Simulation summary

r2SCAN meta-GGA gives Ba2LaFe3O9 (P-3m1) a V/N of 12.1 A^3/atom. r2SCAN meta-GGA gives Heusler Ni2ZnGe a modulus of rigidity of 42 GPa and an elastic modulus of 117 GPa. DFT (PBE) gives Li6CoAl3 (P4/mmm) a computed Eg of 0.00 eV. HSE06 hybrid DFT predicts that KAgCl2 (P63mc) has a computed Eg of 4.17 eV. HSE06 hybrid DFT gives LaScS3 (Pnma) a computed direct gap Eg^dir of 2.78 eV. DD-r2SCANH with spin-orbit coupling gives RbCuSe (P6_3/mmc) a computed Eg of 1.43 eV. DFT (PBE) predicts that Mg2PtCuIn2 (C2) has a mass density of 7.64 g/cm3, a cohesive energy Ec of 3.13 eV/atom and a density of states at the Fermi level of 0.39 per eV per atom. r2SCAN meta-GGA gives ThCr2Si2-type BaRh2As2 (I4/mmm) a mass density of 7.65 g/cm3, a decomposition energy ΔEd (compound minus competing phases) of -102 meV atom⁻¹, a cohesive energy Ec of 4.67 eV/atom and a density of states at the Fermi level of 0.65 per eV per atom. HSE06 hybrid DFT gives CsBaF3 (Pnma) a magnetic moment per atom of 0.00 Bohr magnetons per atom. optB86b-vdW gives Li2PtI6 (R-3) a mass density of 5.70 g/cm3 and a decomposition energy ΔEd (compound minus competing phases) of -31 meV atom⁻¹. HSE06 hybrid DFT predicts that Ag2Be3Te4 (P-4m2) has a computed Eg of 1.76 eV. r2SCAN+rVV10 gives NiVCl6 (R-3) a formation energy of -1.26 eV/atom. r2SCAN meta-GGA gives C15 YAl2 a formation energy of -0.58 eV/atom. As measured, it has a formation enthalpy of -160.4 kJ/mol (Calvet calorimetry). HSE06 hybrid DFT predicts that Zn2B2O5 (C2) has a magnetic moment per atom of 0.00 Bohr magnetons per atom. r2SCAN+rVV10 gives Ca3SbCl9 (Pm-3m) a magnetic moment per atom of 0.00 Bohr magnetons per atom. r2SCAN meta-GGA predicts that MnTiN2 (P3m1) has a spin-spiral energy gain over the lowest collinear state of 36.4 meV per magnetic atom, a spin rotation per unit length along the spiral propagation direction of 787 ° per nm, a spin-spiral period length 2π/q of 5 Å and an angular deviation δθ from collinearity for the nearest twisted spin pair in the magnetic spiral of 60 °. r2SCAN meta-GGA gives Al2GeO5 (C2/c) a magnetic moment per atom of 0.00 Bohr magnetons per atom. DFT (PBE) gives Cr3B4 (Immm) a V/N of 8.0 A^3/atom. In experiments on it, the volume is 8.20 Å³/atom (diffraction). DFT (PBE) predicts that SiC (Pbam) has a V/N of 10.7 A^3/atom. When SiC (R3m) is measured, the volume is 10.35 Å³/atom (diffraction). r2SCAN+U predicts that CsFe3(SeO3)2F6 (P-3m1) has a computed direct gap Eg^dir of 2.81 eV. r2SCAN meta-GGA predicts that CaMn2N2 (Imm2) has a computed direct gap Eg^dir of 0.64 eV. r2SCAN+rVV10 predicts that NaMnF4 (C2/m) has a computed Eg of 1.84 eV. DFT (PBE) gives CuV2O4 (Fd-3m) a formation energy of -1.86 eV/atom. DFT (PBE) gives Ba4Zr3O10 (I4/mmm) (no spin) a mass density of 6.01 g/cm3 and a cohesive energy Ec of 6.58 eV/atom. r2SCAN+U gives K2WCl6 (C2/m) a formation energy of -1.63 eV/atom. When K2WCl6 (Fm-3m) is measured, the formation enthalpy is -1359 kJ/mol (298 K, combustion calorimetry). PBE+U gives MnVO4 (I4_1md) a largest local moment of 3.35 μB, a Js of 0.74 T and a lowest energy among non-FM spin configurations, referenced to FM of 44 meV per magnetic atom. HSE06 hybrid DFT predicts that K2NiF6 (Fm-3m) has a computed Eg of 4.59 eV. r2SCAN meta-GGA predicts that GdGaAl (P-6m2) has a largest local moment of 7.20 μB, a Js of 0.00 T, an absolute DOS spin polarization at EF of 0.0 % and a lowest energy among non-FM spin configurations, referenced to FM of -13.5 meV per magnetic atom. r2SCAN+U+rVV10 gives MnPt3O7 (R-3) a formation energy of -0.83 eV/atom. r2SCAN meta-GGA predicts that Ti5Co8Be3 (Pm-3m) has a largest local moment of 0.61 μB, a Js of 0.13 T and an absolute DOS spin polarization at EF of 92 %. r2SCAN meta-GGA predicts that K2NaMoF6 (Fm-3m) has a bulk elastic modulus of 49 GPa. r2SCAN+U gives K2ZnMnF6 (P4/mmm) a computed electronic band gap of the fully K-deintercalated structure of 0.00 eV.